Within GGA-PBEsol, Ge3SSeTe (space group P3m1) (remark: doubtful: the gap is so narrow that the bands may be crossed or inverted) is found to have a computed minimum direct band gap of 0.052 eV.

Within HSE06@PBE, the (001) surface of alpha-cristobalite SiO2 (space group P41212) (5.3 Å film) is found to have a computed E<sub>g</sub> of 5.25 eV. In the lab, bulk SiO2 (quartz, P3121) shows a band gap of 9.0 eV (approximate).

Lead at the aluminum position in AlInP<sub>2</sub> (space group P3m1, #156) (1 in 9) was studied in LDA (remark: doubtful: it includes the strain energy of another functional's geometry), where its energy of substitution equals 2.15 eV.

A neutral Zn-on-As antisite (8-fold site) in KZn4As3 (space group P4/mmm) (32-atom cell) was studied in r²SCAN, where its average outward displacement of the defect's nearest neighbors equals -0.124 Å and its maximum displacement of a host atom from its unrelaxed position equals 0.144 Å.

Sc3In2GaN6 (space group C2/m) was studied in GGA-PBEsol, where its static dielectric constant equals 57.3.

the InSc<sub>2</sub>N<sub>3</sub>(10-10) surface (space group P-3m1, #164) (14.0 Å film) was studied in rev-vdW-DF2 (remark: doubtful: it includes the strain energy of another functional's geometry), where its E<sub>surf</sub> equals 3.05 J m-2.

Within PBE+D4, a neutral fluorine interstitial in InGa<sub>2</sub>N<sub>3</sub> (space group P-3m1, #164) (24-atom cell) is found to have a computed largest energy gap near the Fermi level of 1.075 eV and a computed ε(lowest unoccupied) − ε(highest occupied) of 0.000 eV.

Within MACE-MPA-0 (machine-learned potential), In3P2As (space group Cm) is found to have a shear modulus (VRH average) of 25.61 GPa and a Young's modulus E in the Hill approximation of 67.69 GPa.

Gold at the cobalt position in fluorite-type cobalt disilicide (1 in 8) was studied in LDA (remark: doubtful: it includes the strain energy of another functional's geometry), where its energy of substitution equals 2.11 eV.

Ca2Mg2OF6 (space group Pmmn) was studied in LDA, where its electron band mass equals 0.50 m_e.

Molybdenum at the zirconium position in TaZrB<sub>4</sub> (space group P6/mmm, #191) (1 in 4) was studied in GGA-PBEsol, where its DOS within ~0.4 eV of E<sub>F</sub> equals 0.279 states/eV per atom.

Mo substituting for Bi (site 1 of 3) in nevskite (BiSe) (space group P-3m1) (1 in 18) was studied in rev-vdW-DF2 (remark: doubtful: the moment doesn't fit the electron count, so bands are partly filled on this k-mesh), where its net spin magnetisation per cell equals 3.222 Bohr magnetons and its largest on-site spin moment equals 2.427 Bohr magnetons.

Within GGA-PBEsol, the Mo<sub>2</sub>Ti(010) surface (space group Fmmm, #69) (11.4 Å film) is found to have a DOS within ~0.2 eV of E<sub>F</sub> of 1.087 states/eV per atom.

calcium difluoride (space group Fm-3m, #225) was studied in LDA, where its mean atomic volume equals 12.6 A^3/atom. As measured, it has a volume of 13.58 Å³/atom (diffraction).

Within r2SCAN+rVV10, Ga substituting for Si in HfNi2Si2 (space group I4/mmm) (1 in 10) is found to have an energy of substitution of 0.94 eV.

A neutral vacant niobium site in NbZrC<sub>2</sub> (space group R-3m, #166) (28-atom cell, from the pure elements) was studied in PET-MAD-S 1.6 (machine-learned potential), where its formation enthalpy equals 6.65 eV.

anti-ThCr2Si2-type Ce2BiO2 (space group I4/mmm, #139) was studied in GGA-PBE, where its mean atomic volume equals 21.3 A^3/atom. In the lab, it shows a volume of 22.35 Å³/atom (diffraction).

Within GGA-PBE, a neutral C vacancy (next to 1 Ga and 3 Nb) in GaNbC2 (space group P63mc) (32-atom cell) (remark: doubtful) is found to have a net spin magnetisation per cell of 0.375 Bohr magnetons and a largest on-site spin moment of 0.052 Bohr magnetons.

Within GGA-PBEsol, the Zn<sub>2</sub>CdSSe<sub>2</sub>(11-20) surface (space group P3m1, #156) (4.0 Å film) is found to have an E<sub>surf</sub> of 0.34 J m-2.

Within GGA-PBEsol, the chromium gallium carbide MAX phase(11-20) surface (5.7 Å film) (remark: doubtful) is found to have a DOS within ~0.2 eV of E<sub>F</sub> of 1.351 states/eV per atom.

Within GGA-PBE, the Nb<sub>2</sub>CN(001) surface (space group Pmmn, #59) (12.5 Å film) is found to have an E<sub>vac</sub> − E<sub>F</sub> of 3.17 eV.

the hafnium dioxide(100) surface (space group P4<sub>2</sub>/nmc, #137) (8.9 Å film) was studied in GGA-PBEsol, where its mean distance to the closest neighbouring atom equals 2.038 Å, its film thickness (nucleus to nucleus) equals 7.242 Å and its minimum nearest-neighbour distance equals 1.991 Å.

Within GGA-PBEsol, the (010) surface of TiW7 (space group Cmmm) (11.2 Å film) is found to have an E<sub>vac</sub> − E<sub>F</sub> of 4.85 eV.

Within GGA-PBEsol, the TiGeSi(001) surface (space group C2/c, #15) (6.5 Å film) is found to have an E<sub>vac</sub> − E<sub>F</sub> of 4.02 eV.